First-principles data

Formula	Space group	measured	Functional	Theoretical bandgap [eV]
Al<sub>5</sub>Ag<sub>3</sub>S<sub>9</sub>	Cc, monoclinic	-	DD-r²SCANH with spin-orbit coupling	3.61
Lu<sub>2</sub>Si<sub>2</sub>O<sub>7</sub> (lutetium pyrosilicate)	Fd-3m, cubic	Lu2Si2O7 (C2/m): optical gap = 7.15 eV (10 K, exciton peak in synchrotron VUV luminescence excitation)	DFT-r2SCAN	5.71